{"compound": "triclinic VMoNi₁₀", "space_group": "P1̄", "method": "MS1", "remark": "doubtful: it includes the strain energy of another functional's geometry", "E_mix (ref. VNi₅ and MoNi₅, both C2/m) [meV per atom]": 0.984}
{"compound": "orthorhombic Sr₂IrNi₂", "space_group": "Immm", "method": "DFT-r2SCAN", "V/N [A^3/atom]": 20.8}
{"compound": "tetragonal In₃P₂As", "space_group": "I4̄m2", "method": "MACE-MPA-0 (machine-learned potential)", "lowest optical-branch frequency at the BZ center (negative for an imaginary mode) [cm⁻¹]": 60.82}
{"compound": "2-MnP₄", "method": "SevenNet-l3i5 (machine-learned potential)", "V/N [A^3/atom]": 14.5, "expt.": "volume 14.61 Å³/atom (diffraction)"}
{"compound": "SnGeSi2O8", "space_group": "Immm", "method": "WC", "harmonic mean of the directional hole effective masses [mₑ]": 1.393}
{"compound": "Hf2Ge", "space_group": "I4/mcm", "system": "+1% uniaxial strain along [110]", "method": "PET-MAD-S 1.6 (machine-learned potential)", "strain energy [meV per atom]": 1.052, "uniaxial normal stress (compression negative) [GPa]": 1.823}
{"compound": "rhombohedral Lu₆TeO₁₂", "space_group": "R3̄", "method": "mBEEF", "remark": "doubtful: it includes the strain energy of another functional's geometry", "heat of formation [eV/atom]": -3.37}
{"compound": "cubic RbCs₂As", "space_group": "Fm3̄m", "method": "revPBE0", "computed smallest direct gap [eV]": 1.900}